NaZn2AlS4 (space group I-42m) | r²SCAN | ΔHf -1.2 eV atom⁻¹
InLiTe2 (space group I-42d), temperature: 300 | Boltzmann equation in the hybrid HSE06+D3 | average κL at 300 K (HSE06, BTE) 3.91 W/(m K) | lattice thermal conductivity along the least conductive direction at 300 K (BTE, HSE06) 3.62 W/(m K) | ratio of largest to smallest principal lattice thermal conductivity at 300 K from the phonon Boltzmann equation at the HSE06 level 1.24 | average fractional linewidth Γ/ω at T = 300 K from the HSE06 phonon BTE 1.29 % | off-diagonal fraction κOD/κL at 300 K from phonon Boltzmann transport at the HSE06 level 1.71 %
TiZrN2 (space group P4/mmm) | r²SCAN | G 174 GPa | Young's modulus 429 GPa
AlIn3As4 (space group P-43m) | r2SCAN+rVV10, without spin-orbit coupling, at 300 K | DOS effective mass of electrons mde 0.06 m0 | hole density-of-states effective mass 2.01 m0
Zn3MgSe4 (space group I-42m) | a thermal average over PBEsol's bands (fitted to HSE06's) | conduction-band conductivity mass m*σ based on HSE06 band energies 0.163 m0
Sn4Ni3Th3 (110) surface (space group I-43d), non-spin-polarized | r²SCAN | surface formation energy 1.2 J/m^2
Zn2CdMgS4 (space group Pc) | r²SCAN | ΔHf -1.1 eV atom⁻¹
TaSbO4 (space group Pnna) | r2SCANh | computed minimum vertical gap between the valence and conduction bands 4.14 eV | computed band gap in the presence of spin-orbit coupling 4.05 eV | crystallographic density Dx 7.47 g/cm³ | E_hull (compound itself excluded from the hull) -31 meV atom⁻¹; vs expt.: TaSbO4 (phase not stated): band gap = 3.7 eV (powder); TaSbO4 (stibiotantalite, Pna21): density = 7.583 g/cm³ (synthetic, calculated from X-ray cell); TaSbO4 (Pna21): band gap = 3.7 eV (powder, diffuse reflectance)
Sc4Ba3O9 (space group R-3m) | PBE0 | electronic part of the relative permittivity (εel) 4.00 | lowest zone-centre optical mode frequency -74 cm-1 | highest Γ-point phonon frequency including LO–TO splitting 738 cm-1
stannite CdCu2SiTe4 (space group I-42m) | AMSET without the carriers' screening of phonons (r2SCAN's bands fitted to HSE06's, with spin-orbit coupling) | ratio of POP to total scattering rate for electrons in the pristine crystal at T = 300 K 87 % | best-to-worst-axis S²σ ratio at 300 K from AMSET, at the electron concentration that maximizes the best-axis S²σ 1.3 | maximum n-type power factor along the best axis at 300 K (AMSET) 18.2 μW/(cm K²) | n-type electrical conductivity from AMSET at a carrier density of 10¹⁹ cm⁻³ and T = 300 K 360 S/cm | electron mobility at n = 10¹⁹ cm⁻³ and 300 K (AMSET) 225 cm²/Vs
Ba4Pt2Br (space group R-3m) | r2SCAN+rVV10 | ΔHf -1.1 eV atom⁻¹
CaCuSF (space group P4/nmm) | PBEsol, with the gap widened to HSE06's | high-frequency dielectric constant with the band gap corrected to the HSE06 value 4.9 | total (electronic + ionic) dielectric constant with the gap shifted to that of HSE06 15.7
SnCoDy (space group Pnma) | r²SCAN | G 50 GPa | Young's modulus 124 GPa
TlPO4 (space group Cmcm), (010) surface | r2SCAN+rVV10 | surface formation energy 1.0 J/m^2
AlAu2LaGe (space group P4/nmm) | r²SCAN | cell volume per atom 21 A^3/atom
TiN4O12 (space group P21/c) | HSE06+D3 | computed minimum vertical gap between the valence and conduction bands 4.80 eV | crystallographic density Dx 2.18 g/cm³ | E_hull (compound itself excluded from the hull) -41 meV atom⁻¹; vs expt.: density = 2.16 g/cm³
TiMoB2 (space group Amm2) | anisotropic Eliashberg theory in r2SCAN | anisotropic Eliashberg Tc (r2SCAN, with any spin-orbit correction) 0.0 K
TaBa3Sb3O (space group Pnma) | Boltzmann equation in r2SCAN+rVV10 | Wigner coherence term as a fraction of the total lattice thermal conductivity at 300 K (r2SCAN, Boltzmann transport) 7.23 % | κL,max/κL,min at 300 K (r2SCAN, BTE) 2.54 | 300 K lattice thermal conductivity (LTC) in the lowest-κ direction from r2SCAN Boltzmann transport calculations 0.94 W/(m K) | average phonon linewidth-to-frequency ratio at 300 K from the Boltzmann transport equation with r2SCAN 1.64 % | κl,avg (300 K, phonon BTE, r2SCAN) 1.71 W/(m K)
Cr2Ru (space group Fd-3m) | PBEsol | ΔHf 0.0 eV atom⁻¹
CaGe2O5 (space group Pbam), (201) surface | r²SCAN | ionization energy 7.0 eV
YAgTe2 (space group P-421m), temperature: 300, bands: hse06, doping: 20 | r2SCAN's bands fitted to HSE06's (with spin-orbit coupling) | HSE06+SOC band gap of the bands used (negative for band overlap) 1.38 eV
B20 RuGe (111) surface (space group P213) | r²SCAN (remark: may be polar) | surface formation energy 1.9 J/m^2
KLiTe (space group P4/nmm), (001) surface | r²SCAN | ionization energy 3.3 eV
MgSm2Se4 (space group Fd-3m) | r²SCAN | ΔHf -2.0 eV atom⁻¹
PaAs (space group Fm-3m) | r²SCAN | ΔHf -1.2 eV atom⁻¹
Cd3Ba4Na (011) surface (space group Pmmm) | r²SCAN | surface formation energy 0.4 J/m^2
MnNaGe2O6 (space group C2/c) | r²SCAN | G 48 GPa | Young's modulus 122 GPa
cubic AlLiK2F6 | HSE06 | computed E_gap 10.4 eV
Mo2BC (space group Cmcm) | r²SCAN | net spin moment 0.0 μB/atom
Cs2HfTe3 (space group C2/c) | r²SCAN | cell volume per atom 46 A^3/atom
wurtzite BeTe (space group P63mc) | HSE06 | cell volume per atom 22 A^3/atom
Al3AuNb2 (space group P4/mmm) | r²SCAN | ΔHf -0.3 eV atom⁻¹